DFT results

HSE12 gives Cd substituting for Zn (site 1 of 2) in beta-ZnP2 [P21/c] (1 in 8) a calculated largest Eg near the Fermi energy of 1.603 eV and a calculated HOMO-LUMO gap of 1.603 eV. Measurements on undoped ZnP2 (beta, monoclinic, P21/c) find a band gap of 1.6 eV (exciton optical spectroscopy).
vdW-DF-cx predicts that the (10-10) facet of trimagnesium dinitride [#194] (d_slab = 9.0 Å) (remark: doubtful: it includes the strain energy of another functional's geometry) has a γ_surf of 1.5 J/m².
PBEsol gives the (101) facet of Ti5PdSb2 [#140] (d_slab = 11.5 Å) a γ_surf of 1.7 J/m².
PBEsol gives a Bi_Sn center in ordered Si0.5Ge0.25Sn0.25 [#44] (on 1 of 8 sublattice sites) an average DOS within approximately ±0.4 eV of the Fermi level of 0.179 states/eV per atom.
OFR2 predicts that a Va_O (q = 0) center (site 1 of 2) in Ti2VO6 [#136] (36-atom cell, chemical potentials of the pure elements) (remark: doubtful: it includes the strain energy of another functional's geometry) has a defect formation energy of 3.6 eV.
PBEsol predicts that the (100) facet of HgGeSe [#31] (d_slab = 11.6 Å) has a γ_surf of 0.3 J/m².
r²SCAN gives a neutral Hf-on-Pd antisite (next to 1 Ag, 5 Hf and 4 Pd) in Hf2Pd3Ag [P4mm] (24-atom cell, from the pure elements) a defect formation energy of 2.7 eV.
AM05 gives the (001) facet of Cs2AgCl [#63] (d_slab = 9.8 Å) (remark: doubtful: it includes the strain energy of another functional's geometry) a γ_surf of 0.2 J/m².